At the HSE06 level, Ag2SrGeS4 (space group I-42m) shows a calculated band gap E_g of 1.37 eV. Measurements on it find a band gap of 1.73 eV (tetragonal Ag2BaGeS4 type, powder, diffuse reflectance).
At the r2SCAN level, W2Ge (space group P4/mmm) shows a magnetic moment per atom of 0.00 μB per atom.
At the r2SCAN level, the (11-20) surface of NiGaGe (space group R-3m) (no spin) shows a surface energy γ of 1.21 J/m^2.
At the r²SCAN+rVV10 level, SnBeAsP (space group I212121) shows a G of 51 GPa and a modulus of elasticity in tension of 124 GPa.
According to r²SCAN+rVV10, Bi8As16O35 (space group P1) has a cell volume per atom of 15.6 A^3/atom.
According to r²SCAN+rVV10, averaged at 300 K, rutile ZnF2 (space group P42/mnm) has an average hole effective mass of 2.86 mₑ.
At the r2SCAN level, BiPtRh2Mg2 (space group P4/nmm) shows a ρ_calc of 9.72 g/cm^3, a formation energy with respect to competing phases of 150 meV/atom, a cohesive energy E_c of 4.12 eV/atom and an electronic density of states at the Fermi level N(E_F) of 0.39 per eV per atom.
At the r2SCAN level, AlZn2AgO4 (space group I-42m) shows a G of 33 GPa and a modulus of elasticity in tension of 92 GPa.
According to r²SCANh, Sn7PdSr16O32 (space group P-1) has a ρ_calc of 5.79 g/cm^3.
At the r²SCAN+rVV10 level, MgPb2CaTe2O12 (space group Cmm2) shows a cell volume per atom of 12.6 A^3/atom.
According to r²SCAN+rVV10, Ti3Na2Te2 (0 0 1) (space group I4/mmm) has a surface energy γ of 0.37 J/m^2.
According to r2SCAN, W4TiC5 (space group P-6m2) has a ΔH_f of -0.35 eV/atom.
According to r2SCAN, Sn2(AsO4)(PO4)(OH)2·2H2O (space group P1) has a ρ_calc of 3.98 g/cm^3, a formation energy with respect to competing phases of 31 meV/atom and a cohesive energy E_c of 4.28 eV/atom.
According to r2SCAN, the (121) surface of Sr2Fe4GeAs3 (space group Pmn21) has a surface energy γ of 0.84 J/m^2.
At the r²SCAN+U level, VO2 (space group Cmcm) shows a cell volume per atom of 11.9 A^3/atom. Experiment gives VO2 (P21/c) a volume of 9.84 Å³/atom (diffraction).
At the HSE06 level, LiHgZn3InS6 (space group P1) shows a calculated minimum direct energy gap of 2.62 eV and a calculated band gap in the presence of spin-orbit coupling of 2.61 eV.
According to r2SCAN, IrW (space group Pmma) has an incompressibility of 354 GPa.
At the r2SCAN level, skutterudite Ir2Sn3S3 (space group R-3) shows a cell volume per atom of 21.0 A^3/atom.
At the r²SCAN+U level, WLuO4 (space group P2/c) shows a ΔH_f of -2.95 eV/atom.
According to HSE06 with spin-orbit coupling where it matters, at 300 K, GeTeO5 (space group P21/c) (carriers: electrons) has a conduction-band DOS effective mass from HSE06 of 0.30 mₑ.
According to HSE06, Bi2Hf5Ti17O48 (space group P1) has a calculated band gap E_g of 2.16 eV.
According to r2SCAN, Ba6SrNi2W3O18 (space group P-3m1) has a ρ_calc of 7.32 g/cm^3, a formation energy with respect to competing phases of 16 meV/atom and a cohesive energy E_c of 6.01 eV/atom.
At the r2SCAN level, VYO3 (space group Pnma) shows a ΔH_f of -3.30 eV/atom.
At the r2SCAN level, V8Ag7O24 (space group C2) shows a ρ_calc of 4.50 g/cm^3, a cohesive energy E_c of 5.08 eV/atom and an electronic density of states at the Fermi level N(E_F) of 0.338 per eV per atom.